compound & space group & method & remark & atomic volume [Å^3/atom] & observed \\
\hline
MgBeSi2P4 & I-4 & PET-OMAD-S (machine-learned potential) & - & 18.6 & - \\
ordered BiI$_{2.5}$Br$_{0.5}$ & P1, #1 & SCAN+rVV10 & - & 41.9 & - \\
Na2Li2PbSb2 & R-3m & DFT-HSE06 & - & 25.7 & - \\
S2 Sn1 & Fd$\bar{3}$m, #227 & DFT-PBEsol & - & 23.1 & - \\
Au1 Ni1 Pd1 Zn1 & Pmmm, #47 & DFT-HSE06 & doubtful: the cell isn't fully relaxed & 14.6 & - \\
Al2 Au1 Mg8 & Immm, #71 & DFT-PBEsol & - & 20.5 & - \\
Ag2 Hg1 S3 Sn1 Te1 & Cm, #8 & DFT-HSE06 & - & 26.9 & - \\
Ca2 Mg1 Pd2 & Immm, #71 & DFT-PBEsol & - & 22.0 & - \\
Ge2 Hf1 Nb1 Pt2 & Pmn2$_{1}$, #31 & DFT-PBEsol & - & 16.1 & - \\
AlTe & Fm-3m & DFT-PBEsol & - & 24.2 & - \\
BaIn2Te4 & P4/nbm & DFT-HSE06 & - & 38.5 & - \\
F8 Sr1 Y2 & C2, #5 & DFT-PBEsol & - & 12.8 & - \\
Ca1 I1 N1 Sr1 & R$\bar{3}$m, #166 & PET-OMat-S+D3(BJ) (machine-learned potential) & - & 24.2 & - \\
As1 O8 P1 Sc2 & Amm2, #38 & SevenNet-l3i5 (machine-learned potential) & - & 12.8 & - \\
Mo2 Ni1 W3 & Amm2, #38 & EAM (force field) & - & 15.3 & - \\
Be2Ge2PAs3 & C2 & DFT-HSE06 & - & 19.0 & - \\
Ba1 F1 Ga1 Sb1 & P4/nmm, #129 & r2SCAN+SOC & - & 24.9 & - \\
BaCaMgMoO6 & F-43m & r2SCANh & - & 12.4 & - \\
Ni1 Pt2 & I4/mmm, #139 & MACE-MPA-0 (machine-learned potential) & - & 14.2 & - \\
Al1 Co2 Fe2 & R$\bar{3}$m, #166 & EAM (force field) & - & 12.1 & - \\
ordered Mo$_{0.75}$W$_{0.25}$Pt & Fmm2, #42 & PET-OMAD-S (machine-learned potential) & - & 14.9 & - \\
Ag1 Ca2 Cu1 F2 Te2 & P$\bar{4}$m2, #115 & DFT-r2SCAN & - & 19.9 & - \\
Al2 Cu1 Hf2 Ni3 & P3m1, #156 & DFT-PBEsol & - & 14.2 & - \\
Ac1 Bi2 Li2 Rb1 & C2/m, #12 & SevenNet-l3i5 (machine-learned potential) & - & 35.7 & - \\
Ga1 O5 Sr1 W1 & C2/c, #15 & PET-MAD-S 1.6 (machine-learned potential) & - & 13.5 & - \\
Sc6 Sn1 Zn5 & Cmmm, #65 & PET-MAD-S 1.6 (machine-learned potential) & - & 19.2 & - \\
Co1 Fe1 Ti6 & C2/m, #12 & DFT-PBEsol & - & 14.3 & - \\
Ge1 Ni1 P3 & Cc, #9 & DFT-r2SCAN & - & 16.0 & - \\
B2 Ta1 & I4$_{1}$/amd, #141 & DFT-r2SCAN & - & 9.1 & B2 Ta1 (P6/mmm): volume = 8.90 Å³/atom (diffraction) \\
Ni2 P2 U1 & I4/mmm, #139 & DFT-PBEsol & - & 13.6 & - \\
ordered Ba$_{0.5}$Sr$_{0.25}$Ca$_{0.25}$Se$_{0.75}$S$_{0.25}$ & Pm, #6 & PET-MAD-S 1.6 (machine-learned potential) & - & 31.5 & - \\
Cr1 Mn5 Ti6 & Cmmm, #65 & PET-OMat-S (machine-learned potential) & - & 13.5 & - \\